CsWCl6 (C2/c): theory against experiment

### Density
| source | value | notes |
|---|---|---|
| r2SCAN | 3.71 g/cm³ | calculated |
| r²SCAN+U+rVV10 | 3.95 g/cm³ | calculated |
| r²SCAN+U | 3.68 g/cm³ | calculated |
| PBE | 3.37 g/cm³ | calculated |
| lab | 3.82 g/cm³ | single crystal |

### Volume
| source | value | notes |
|---|---|---|
| r2SCAN | 29.65 Å³/atom | calculated |
| r²SCAN+U+rVV10 | 27.83 Å³/atom | calculated |
| PBE | 32.59 Å³/atom | calculated |
| r²SCAN+U | 29.84 Å³/atom | calculated |
| lab | 28.68 Å³/atom | diffraction |